Calculated properties

Task: estimate the LDA result for diamond-cubic Ge (Fd-3m).
Answer: Voigt–Reuss–Hill shear modulus 54.96 GPa, VRH Young's modulus 131.6 GPa, elastic constant C11 127.3 GPa, elastic constant C12 45.14 GPa, elastic constant C44 66.76 GPa and VRH Poisson's ratio 0.198
As measured, it has a shear modulus of 54.5 GPa (isotropic aggregate from single-crystal elastic constants), a Young's modulus of 130.3 GPa (cubic, 298 K), a C11 of 128.9 GPa (single crystal, 300 K), a C12 of 48 GPa (diamond), a C44 of 67.1 GPa (diamond structure) and a Poisson's ratio of 0.207 (isotropic average of measured elastic constants).

Q: What does RPBE give for Hf incorporated on the Nb sublattice (site 5 of 6) in As1 Nb2 P1 (#8) (x_Hf = 5.56%)?
A: The DOS near E_F (about ±0.4 eV) is 0.304 states/eV per atom.

Task: estimate the PBE result for Ba2ZrTiO6 (P4/mmm).
Answer: volume per atom 14.0 A^3/atom

Q: What does PBEsol give for a neutral Ni vacancy defect in L12 Ni3Fe (32 atoms/cell)?
A: The average outward relaxation of the first-neighbor shell around the defect is -0.029 Å and the maximum displacement of a host atom from its unrelaxed position is 0.064 Å.

Q: What does PBE give for a neutral N vacancy defect (site 2 of 2) in As1 Ga2 N1 (#156) (32 atoms/cell)?
A: The average outward relaxation of the first-neighbor shell around the defect is -0.036 Å and the maximum displacement of a host atom from its unrelaxed position is 0.445 Å.

Task: estimate the PBEsol result for Hf2 N5 Ti2 V1 (#107).
Answer: enthalpy of formation -1.77 eV/atom

Task: estimate the PBE result for a neutral Be vacancy defect in Be4 O7 Te1 (#216) (48 atoms/cell).
Answer: average outward relaxation of the first-neighbor shell around the defect 0.095 Å and maximum displacement of a host atom from its unrelaxed position 0.160 Å

Q: What does PBE give for the (100) surface of ZnSnO3 (C2/m) (12.6 Å film)?
A: The electron affinity χ is 5.58 eV.

Q: What does PBEsol give for C1 N1 Zr2(10-10) surface (#166) (4.7 Å thick film)?
A: The average nearest-neighbor distance ⟨d_NN⟩ is 2.111 Å, the film thickness measured between the outermost atomic centers is 4.703 Å and the minimum interatomic distance is 2.012 Å.

Q: What does PBE give for a (0001) film of Ag (about 7 Å thick)?
A: The work function is 4.50 eV.

Q: What does PBEsol give for TaNb3 (Fm-3m)?
A: The bulk modulus B_0 is 188 GPa.

Task: estimate the PBEsol result for neutral N at an interstitial site in C3 Mo2 W1 (#187) (relative to the pure elements, supercell of 24 atoms).
Answer: formation energy E_f 3.77 eV

Q: What does PBEsol give for Al1 In1 Sb2(11-20) surface (#156) (8.9 Å thick film)?
A: The ionization energy is 4.93 eV.

Task: estimate the PBEsol result for La8 O4 S7 Se1 (#1).
Answer: enthalpy of formation -2.72 eV/atom

Task: estimate the PBE result for Ga5 In3 Sb8 (#6).
Answer: a-axis lattice constant 7.834 Å, length of lattice vector b 4.504 Å and unit-cell parameter c 14.94 Å

Q: What does optB88-vdW give for TaAs (tantalum monoarsenide) (#109)?
A: The calculated E_LUMO − E_HOMO is 0.096 eV.